Calculated properties

* YCuAs (P-6m2, hexagonal): r2SCAN phonon resistivity ρph perpendicular to c at room temperature 37.74 μΩ cm, ρph(300 K) along c 58.68 μΩ cm, electron-phonon coupling parameter 0.510, electronic mean free path ℓ at room temperature 4.181 nm
* LaPd3Au2 (P6/mmm, hexagonal): PET-OMat-S (machine-learned potential) atomic volume 19.8 Å^3/atom
* SrMg2Bi2 (I4/mmm, tetragonal), (001) biaxial strain, ε = -1%: SevenNet-l3i5+D3(BJ) (machine-learned potential) energy relative to the unstrained structure 1.031 meV per atom, mean in-plane stress (negative in compression) -0.549 GPa
* Sr2MgH6 (P-3m1): HSE06 a-axis lattice constant 5.467 Å, cell length c 4.189 Å, theoretical density 3.149 g/cm3, mean nearest-neighbour distance 2.081 Å [experiment: a = 5.561, c = 4.171 Å (293 K, powder diffraction)]
* Mg2ZnO3 (I4/mmm, tetragonal), [110] axis strained by +2.4%, remaining dimensions unchanged: AM05 energy relative to the unstrained structure 4.198 meV per atom, σ_uniaxial (tensile > 0) 5.781 GPa
* Al5P2As3 (R3m): PBE0+SOC calculated Eg (direct) 3.623 eV
* Sn3TeSe5 (R3, rhombohedral), (0001) biaxial strain, ε = -0.75%: rVV10 (remark: without LO-TO splitting) highest optical phonon frequency at Γ 214 cm-1
* Zr2GaN (R-3m, rhombohedral): WC DOS within ~0.2 eV of EF 0.393 states/eV per atom, Fermi-surface average of vF 4.466 10⁵ m/s
* gamma′-Ni3Al (Pm-3m, cubic), (110) biaxial strain, ε = +3.6%: EAM (force field) energy relative to the unstrained structure 31.69 meV per atom, mean in-plane stress (negative in compression) 12.21 GPa
* InAl3N3As (R3m, rhombohedral): PBEsol formation enthalpy -0.55 eV per atom
* Ba2SrRuS6 (I4/m, tetragonal): PBEsol lowest ω_opt(Γ) (< 0 if imaginary) -112.3 cm-1
* Sr2Au3Sn (R-3m): PBEsol lowest ω_opt(Γ) (< 0 if imaginary) 42.79 cm-1, phonon resistivity ρph perpendicular to c at room temperature 23.06 μΩ cm, ρph(300 K) along c 14.57 μΩ cm, electron-phonon coupling parameter 0.437, electronic mean free path ℓ at room temperature 7.864 nm
* CdHg2ZnTe4 (Pmm2): HSE06 formation enthalpy -0.44 eV per atom
* ordered Cs0.4Li0.6I (C2/m, monoclinic), at 6 GPa: PBEsol lowest ω_opt(Γ) (< 0 if imaginary) 39.33 cm-1, relative permittivity εr (electronic contribution, averaged over directions) 4.209, direction-averaged n(0) 2.051
* CaTa2O6 (P-31m, trigonal): HSE06+BSE ground-state direct-exciton binding energy 1.000 eV, spectral position of the lowest-energy bright exciton 4.418 eV, index of refraction at 589 nm (excitons included) 2.232
* KAsO3 (R-3, rhombohedral): TM (remark: doubtful) hole effective mass mh* harmonically averaged over directions 4.229 mₑ